Computed values

With MACE-MPA-0 (machine-learned potential), we obtain for orthorhombic Mg₂S₃TeZn₂ (space group Amm2, orthorhombic) (-2.4% [010] uniaxial strain) a volume of 24 A^3/atom.
Calculations on orthorhombic K₃NbO₉Ta₂ (space group Cmmm, orthorhombic) with r²SCAN yield a volume of 13 A^3/atom.
As measured, unstrained NbAs2 (C2/m) has a volume of 18.01 Å³/atom (295 K, diffraction). With r²SCAN, we obtain for NbAs2 (space group C2/m) (+1.5% biaxial strain in the (001) plane) a volume of 19 A^3/atom.
As measured, KNbO3 (P4mm) has a volume of 12.98 Å³/atom (diffraction). Calculations on rhombohedral perovskite KNbO₃ with r²SCAN yield a volume of 13 A^3/atom.
With PET-OMat-S (machine-learned potential), we obtain for monoclinic In₄Sn (space group C2/m, monoclinic) a volume of 28 A^3/atom.
With GGA-PBEsol, we obtain for monoclinic Cs₂Mg₂SnTe₄ (space group C2/m, monoclinic) a volume of 37 A^3/atom.
With r²SCAN, we obtain for trigonal Cd₃MgSeTe₃ (space group P3m1, trigonal) (+0.75% [112̄0] uniaxial strain) a volume of 33 A^3/atom.
Experimentally, Ni2Si2Zr (I4/mmm) has a volume of 13.61 Å³/atom (diffraction). With r²SCAN, we obtain for tetragonal Ni₂Si₂Zr (space group I4/mmm, tetragonal) a volume of 14 A^3/atom.
Calculations on monoclinic Br₆CsFr₂K₃ (space group C2/m, monoclinic) with GGA-PBEsol yield a volume of 41 A^3/atom.
Calculations on tetragonal CoCuPt (space group P4/nmm, tetragonal) with r²SCAN yield a volume of 13 A^3/atom.
Measurements on Si (Fd-3m) find a volume of 20.02 Å³/atom (diffraction). With r²SCAN, we obtain for orthorhombic Si (space group Cmcm, orthorhombic) a volume of 15 A^3/atom.
Calculations on MgHfZnGa (space group Pmmm) (+1.5% biaxial strain in the (010) plane) with r²SCAN yield a volume of 18 A^3/atom.
In the lab, NiSbSe (P213) shows a volume of 18.79 Å³/atom (diffraction). Calculations on NiSbSe (space group Pmn21) with LDA yield a volume of 19 A^3/atom.
Calculations on tetragonal As₂CaPd₂ (space group I4/mmm, tetragonal) with GGA-PBEsol yield a volume of 19 A^3/atom.
With rVV10, we obtain for monoclinic Bi₆S₂Se₂Te₅ (space group C2/m, monoclinic) a volume of 33 A^3/atom.
Calculations on tetragonal AsBi₂In₄Sb (space group I4̄, tetragonal) with GGA-PBEsol yield a volume of 34 A^3/atom.
With r²SCAN, we obtain for cubic Al₃Co₅ (space group Im3̄m, cubic) a volume of 11 A^3/atom.
Calculations on NaCaLuH6 (space group P-6) (at 10 GPa) with r²SCAN yield a volume of 9 A^3/atom.
Experimentally, GaInO3 (P63/mmc) has a volume of 11.42 Å³/atom (diffraction). With HSE06+D3(BJ), we obtain for orthorhombic GaInO₃ (space group Cmc2₁, orthorhombic) a volume of 12 A^3/atom.
Calculations on triclinic Hf₂NbS₁₂V₅ (space group P1, triclinic) (+3.6% biaxial strain parallel to (001)) with GGA-PBEsol yield a volume of 20 A^3/atom.
With GGA-PBEsol, we obtain for rhombohedral Cd₃SSe₃Sn (space group R3m, rhombohedral) (at p = 1 GPa) a volume of 22 A^3/atom.
When unstrained In2Te5 (C2/c) is measured, the volume is 35.19 Å³/atom (diffraction). Calculations on tetragonal In₂Te₅ (space group I4/m, tetragonal) (-4.5% biaxial strain parallel to (001)) with LDA yield a volume of 30 A^3/atom.
With SevenNet-l3i5 (machine-learned potential), we obtain for hexagonal HfSe (space group P6̄m2, hexagonal) a volume of 20 A^3/atom.
Calculations on trigonal CdMg₂O₃ (space group P3̄m1, trigonal) (-1.6% biaxial strain parallel to (101̄0)) with LDA yield a volume of 10 A^3/atom.